First-principles data

Q: What does r2SCAN meta-GGA give for VMo<sub>2</sub>NiP<sub>4</sub> (P-3m1)?
A: The C11 is 276 GPa, the C12 is 80.8 GPa, the C13 is 134 GPa, the C33 is 385 GPa, the C44 is 173 GPa and the C14 is 3.0 GPa.

Experiment gives LiN3 (C2/m) a bulk modulus of 19.1 GPa (equation of state).
Task: estimate the r2SCAN meta-GGA result for LiN3 (C2/m).
Answer: K<sub>0</sub> 40 GPa

Q: What does HSE06 hybrid DFT give for NaLiTlSb (F-43m)?
A: The computed minimum direct band gap is 0.71 eV, the computed band gap with SOC is 0.27 eV and the computed direct gap E<sub>g</sub>,dir with spin-orbit coupling included is 0.27 eV.

Q: What does r2SCAN meta-GGA give for Y4Mg3Ag (P4/mmm)?
A: The D(E<sub>F</sub>) is 0.81 per eV per atom.